{"formula": "monoclinic SnGeSi2O8", "sg": "#5", "case": "uniaxial [100] strain of -1.6%", "xc": "r²SCAN", "V/N [Å³/atom]": 14.9}
{"formula": "orthorhombic KScTi2O6", "sg": "#25", "xc": "PBEsol", "V/N [Å³/atom]": 12.3}
{"formula": "tetragonal In5N2P2As", "sg": "#119", "case": "-2% equibiaxial strain in (001)", "xc": "PBEsol", "V/N [Å³/atom]": 21.1}
{"formula": "BiNiO3", "sg": "R3c", "case": "-1% biaxial strain in the (0001) plane", "xc": "PBEsol", "V/N [Å³/atom]": 11.0}
{"formula": "trigonal Cd2STe", "sg": "#156", "case": "uniaxial [11-20] strain of +0.5%", "xc": "Stillinger-Weber (force field)", "V/N [Å³/atom]": 29.2}
{"formula": "rhombohedral AlSbFe2O6", "sg": "#146", "xc": "PET-OMat-S (machine-learned potential)", "V/N [Å³/atom]": 10.7}
{"formula": "rock-salt ZrN", "sg": "Fm-3m", "case": "at 2 GPa", "xc": "CHGNet 0.3.0 (machine-learned potential)", "V/N [Å³/atom]": 12.1, "experiment": "ZrN (Fm-3m) at ambient pressure: volume 11.99 Å³/atom (diffraction)"}
{"formula": "AgCrS2", "sg": "R3m", "xc": "PET-OMat-S (machine-learned potential)", "V/N [Å³/atom]": 18.5, "experiment": "volume 17.93 Å³/atom (4 K, diffraction)"}